DFT-PBE run on Ag2Cu3PdSn2 (Pm, #6) finished: density of electronic states g(E) within roughly 0.2 eV on either side of the Fermi level = 0.314 states/eV per atom
PW91 run on GeSi3Sn4 (Pm, #6) finished: density of electronic states g(E) within roughly 0.2 eV on either side of the Fermi level = 0.083 states/eV per atom
LAK run on AgCu2 (P-3m1, #164) finished: density of electronic states g(E) within roughly 0.2 eV on either side of the Fermi level = 0.271 states/eV per atom, mean carrier speed at the Fermi energy = 12.00 10⁵ m/s
DFT-PBE run on YTe (P-6m2) finished: density of electronic states g(E) within roughly 0.2 eV on either side of the Fermi level = 1.356 states/eV per atom, mean carrier speed at the Fermi energy = 2.670 10⁵ m/s
DFT (LDA) run on CeTe3, sheet (remark: doubtful) finished: density of electronic states g(E) within roughly 0.2 eV on either side of the Fermi level = 1.540 states/eV per atom, spin polarisation of the electronic states near the Fermi level = 79.24 %
SCAN run on CNNbV (P3m1, #156), biaxially strained by -1.5% in the (0001) plane finished: density of electronic states g(E) within roughly 0.2 eV on either side of the Fermi level = 0.462 states/eV per atom, mean carrier speed at the Fermi energy = 3.689 10⁵ m/s, strain energy = 10.06 meV atom⁻¹, direction-averaged in-plane stress σip (positive for tension) = -11.02 GPa
DFT (r2SCAN) run on LaO3Ti (P3m1, #156), in the LaYO3 lattice finished: density of electronic states g(E) within roughly 0.2 eV on either side of the Fermi level = 0.693 states/eV per atom, spin polarisation of the electronic states near the Fermi level = 99.94 %, largest local magnetic moment (spin contribution) = 0.935 μB [experimental value: unstrained LaO3Ti (orthorhombic perovskite, GdFeO3-type, Pnma): ordered moment 0.57 μB (for Ti, neutron powder diffraction)]
rev-vdW-DF2 run on GeSn2C3 (P3m1), at 6 GPa finished: density of electronic states g(E) within roughly 0.2 eV on either side of the Fermi level = 0.250 states/eV per atom
DFT-PBEsol run on CoCu4IrMoW (Amm2, #38) finished: density of electronic states g(E) within roughly 0.2 eV on either side of the Fermi level = 0.960 states/eV per atom
DFT-PBEsol run on FeO6Sr2Ta (P4/mmm, #123), +0.8% axial strain in the [100] direction finished: density of electronic states g(E) within roughly 0.2 eV on either side of the Fermi level = 0.275 states/eV per atom, spin polarisation of the electronic states near the Fermi level = -42.83 %, largest local magnetic moment (spin contribution) = 3.030 μB
DFT-PBE run on CuTa (P-6m2, #187) finished: density of electronic states g(E) within roughly 0.2 eV on either side of the Fermi level = 0.622 states/eV per atom, mean carrier speed at the Fermi energy = 4.745 10⁵ m/s, VRH shear modulus G = 54.68 GPa, VRH Young's modulus = 147.8 GPa, elastic modulus C11 = 258.6 GPa, elastic modulus C12 = 180.4 GPa
RPBE run on Mo2TaW (P2/m, #10) finished: density of electronic states g(E) within roughly 0.2 eV on either side of the Fermi level = 0.419 states/eV per atom, mean carrier speed at the Fermi energy = 7.239 10⁵ m/s, VRH shear modulus G = 110.6 GPa, VRH Young's modulus = 289.4 GPa, Poisson's ratio (Hill) = 0.309, isotropic aggregate VP = 5.374 km s⁻¹
DFT (LDA) run on CuGaO2 (Cmc2_1, #36), biaxially strained by +1.5% in the (001) plane finished: density of electronic states g(E) within roughly 0.2 eV on either side of the Fermi level = 0.358 states/eV per atom
r2SCAN+SOC run on B2Os2Th (Fddd, #70), biaxially strained by +1% in the (010) plane finished: density of electronic states g(E) within roughly 0.2 eV on either side of the Fermi level = 0.290 states/eV per atom
DFT-PBEsol run on Mo3Re7 (P3m1), at 5 GPa finished: density of electronic states g(E) within roughly 0.2 eV on either side of the Fermi level = 0.972 states/eV per atom
DFT (r2SCAN) run on B4V3 (Immm, #71), biaxially strained by +2% in the (010) plane finished: density of electronic states g(E) within roughly 0.2 eV on either side of the Fermi level = 0.389 states/eV per atom, strain energy = 13.89 meV atom⁻¹, direction-averaged in-plane stress σip (positive for tension) = 12.87 GPa